compound & symmetry & system & functional & computed band gap [eV] & lab value \\
\hline
MoTiWS$_{6}$ & - & freestanding sheet & LDA (VWN) & 0.30 & - \\
InLiCl$_{4}$ & R$\bar{3}$m & at 2 GPa & HSE06@PBE & 3.42 & - \\
NbBiO$_{4}$ & Cmmm & - & HSE06@PBE & 2.72 & NbBiO4 (phase not stated): band gap = 3.5 eV \\
ordered MoS$_{0.5}$Se$_{1.5}$ & - & freestanding sheet, +3.2% uniaxial strain along a shortest lattice vector, other dimensions held & HSE06@PBE & 1.96 & - \\
ordered Cd$_{0.5}$Zn$_{0.5}$Te & R3m & -3.6% biaxial strain in the (0001) plane & revTPSS & 0.77 & - \\
NbReS2Se2 & P-6m2 & +2% uniaxial strain along [1-100] & LDA+SOC & 0.00 & - \\
Zn$_{5}$S$_{2}$Se$_{2}$Te & Imm2 & - & HSE06@PBE & 1.86 & - \\
SnSiGe2 & P-4m2 & - & HSE06 & 0.42 & - \\
In$_{6}$ZnSiN$_{8}$ & P3m1 & - & PBE+D3(BJ) & 0.00 & - \\
layered NbLiO$_{2}$ & - & +1% biaxial strain in the (11-20) plane, other dimensions held & HSE06@PBE & 2.33 & - \\
RhLiO$_{2}$ & R$\bar{3}$m & - & PBE & 0.73 & - \\
ordered CdSe$_{0.75}$Te$_{0.25}$ & P3m1 & - & PBEsol & 0.00 & - \\
CdCl2-type CoCl2 & R-3m & -1.6% uniaxial strain along [11-20] & vdW-DF-C09 & 0.00 & unstrained CoCl2 (R-3m): optical gap = 3.35 eV (single crystal, charge-transfer absorption edge) \\
ordered Ga$_{0.5}$Al$_{0.5}$Sb & R3m & - & r2SCAN & 0.66 & - \\
Al2AsSb & P-4m2 & - & optB88-vdW & 0.00 & - \\
Nd$_{2}$O$_{2}$Se & P$\bar{3}$m1 & -1% biaxial strain in the (0001) plane & PBEsol & 0.00 & - \\